First-principles data

[DFT-r2SCAN] BaAl₄O₇ [Pnma, no. 62]: D_calc = 3.66 g cm⁻³, E_hull (compound itself excluded from the hull) = 40 meV per atom, cohesive energy per atom = 6.31 eV per atom
[DFT-r2SCAN] Y₅Ru₂O₁₂ [C2/m, no. 12]: frequency of the lowest Γ-point optical mode = 109 cm⁻¹
[r²SCAN+rVV10] BaGa₂As₂ [P2₁/c, no. 14]: V/N = 25.5 Å³/atom [experiment: volume 25.62 Å³/atom (200 K, diffraction)]
[DFT-r2SCAN] CdGeN₂ [Pna2₁, no. 33]: energy separation to the next conduction band at the CBM = 3.03 eV, smallest energy separation to the next band among states near the valence band maximum = 0.00 eV, hole effective mass in the lightest direction = 0.82 m₀, hole effective mass in the heaviest direction = 3.78 m₀, depth of the highest opposite-spin valence state below the valence band maximum = 0.00 eV, splitting between the top two valence bands at the VBM = 0.00 eV
[DFT-r2SCAN] FeCo₂Ga₃ [P4/mmm, no. 123]: modulus of elasticity in shear = 81 GPa, modulus of elasticity = 207 GPa
[r²SCAN+rVV10] Y5InTe4 [Immm], (105) surface: specific surface energy = 0.63 J/m^2
[DFT-r2SCAN] K5CuSb2 [R-3m], (0001) surface: IP = 1.87 eV
[the study of a defect (r²SCAN+rVV10, against HSE06's band edges)] MgCd₃S₄ [P4̄3m, no. 215], bismuth substituting for sulfur (Bi(S)): ΔH_f of the defect at E_F = E_VBM + E_g/2 in its most favorable growth limit = 2.13 eV
[r²SCAN+rVV10] Ti₇VS₂₄ [Cm, no. 8]: ΔE_f = -1.12 eV per atom
[r²SCAN+rVV10] Li₂InAlTe₄ [I4̄, no. 82], (102) surface plane: specific surface energy = 0.49 J/m^2
[r²SCAN+rVV10] hexagonal Ge₂Sb₂Te₅, (0001) surface plane: IP = 5.15 eV
[DFT-r2SCAN] LTT La₂NiO₄, neutral oxygen vacancy (V(O)), O-rich: energy of formation = 4.63 eV
[derived from HSE06, and from the study of doping limits (r²SCAN, against HSE06's band edges)] NaZnP [P4/nmm, no. 129]: separation of the n-type and p-type Fermi-level pinning energies = 1.86 eV
[DFT-r2SCAN] Mg₂Zr₅O₁₂ [P1̄, no. 2]: bulk modulus B_0 = 184 GPa
[r²SCAN+rVV10] Y₂Zn₃ [Cmcm, no. 63] (remark: the magnetic order is undecided): largest atomic magnetic moment = 0.17 μB, magnetization = 0.05 T, modulus of the electron spin polarization P(E_F) = 20 %, min(E_non-FM) − E_FM = 2 meV per magnetic atom
[DFT-r2SCAN] Ca2Zr3O8 [C2/m]: V/N = 14.3 Å³/atom